DFT results

Formula	Symmetry	Case	Theory	Remark	Result	lab value
K2Na2SnO4	C2/m	-	r2SCAN-L	-	mean atomic volume 15.9 Å3/atom	-
Ta5Al	Cmmm	-	HISS	-	mean atomic volume 17.7 Å3/atom	-
MgGa2SiN4	I-42m	-	DFT (r2SCAN)	-	Hill shear modulus 111.8 GPa; VRH-averaged elastic modulus E 281.5 GPa; C11 300.9 GPa; C12 136.0 GPa; C13 158.5 GPa	-
Cu2HgSiSeS2Te	Cm	-1.5% uniaxial strain along [100], other dimensions held	DFT (r2SCAN)	-	theoretical VBM–CBM gap 0.44 eV	-
Cs2Rb3KAt6	Cm	-	DFT (r2SCAN)	-	reciprocal of the direction-averaged inverse hole effective mass 1.053 m0; excess enthalpy over a mechanical mixture of P-3m1 CsK2At3 and P-3m1 CsRb2At3 0.935 meV/atom	-
BaSrCo2Ga2Sn4	Amm2	-	DFT (PBEsol)	-	average DOS within approximately ±0.2 eV of the Fermi level 0.664 states/eV per atom; Hill shear modulus 30.13 GPa; VRH-averaged elastic modulus E 78.61 GPa; Hill-averaged Poisson ratio 0.305; aggregate compressional wave velocity VP 3.903 km s⁻¹; vt (polycrystal) 2.069 km s⁻¹	-
Zr3Cu	P4/mmm	-	DFT (r2SCAN)	without LO-TO splitting	top zone-centre optical mode 194 cm-1	-
NiPtAl2	P4/mmm	-	MACE-MPA-0 (machine-learned potential)	-	ΔEf -0.80 eV/atom	-
BaSrCa2Sb2O	I4mm	-1.2% biaxial strain in the (001) plane	DFT (PBEsol)	-	theoretical minimum direct band gap 0.477 eV	-
nickel germanate (Ni2GeO4)	Fd-3m	at 12 GPa	HSE12s	-	frequency of the lowest Γ-point optical mode (negative values denote imaginary frequencies) 180.0 cm-1	-
Cd3BeS2Te2	P3m1	at 6 GPa	DFT (r2SCAN)	-	mean atomic volume 24.6 Å3/atom	-
RbMgTeI	P3m1	-	mBEEF	-	ΔEf -1.32 eV/atom	-
BaAu2InSn	I-4m2	-	DFT (LDA)	-	average DOS within approximately ±0.2 eV of the Fermi level 0.487 states/eV per atom	-
In4Se3	R-3m	-	DFT (PBEsol)	-	theoretical VBM–CBM gap 0.00 eV	In4Se3 (Pnnm): band gap 0.65 eV
HfCoPt2	P4/mmm	-	HISS	-	theoretical VBM–CBM gap 0.00 eV	-
Ba2SH2	P-3m1	-	r2SCAN+D3(BJ)	-	theoretical VBM–CBM gap 2.44 eV	-
LiAgIn2Se3S	P1	-	DFT (r2SCAN)	-	ΔEf -0.81 eV/atom	-
Ga2AlBAs4	R3m	-	r2SCAN0+SOC	-	theoretical VBM–CBM gap 1.57 eV	-
Cs3TlF4	R3m	-	TM	-	reciprocal of the direction-averaged inverse hole effective mass 1.256 m0	-
tetragonal SrCuO2	-	+1.6% biaxial strain in the (001) plane, other dimensions held	DFT (LDA)	-	frequency of the lowest Γ-point optical mode (negative values denote imaginary frequencies) 148.0 cm-1	-
Ta5Fe	P4/mmm	-	TM	-	mean atomic volume 16.7 Å3/atom	-
HfSiC2	P3m1	-0.5% uniaxial strain along [0001]	DFT (r2SCAN)	-	lattice constant a 3.370 Å; unit-cell parameter c 5.312 Å; ρ 7.327 g/cm3; mean nearest-neighbor separation 1.945 Å; shortest Hf–X distance (X in the first shell) 2.076 Å; longest center-to-vertex distance in the Hf coordination polyhedron 2.227 Å	-
Hf2As3S	P4mm	-	DFT (PBEsol)	-	ΔEf -0.96 eV/atom	-
EuPtSn2Si	I4mm	-	PET-OMat-S (machine-learned potential)	without LO-TO splitting	top zone-centre optical mode 370 cm-1	-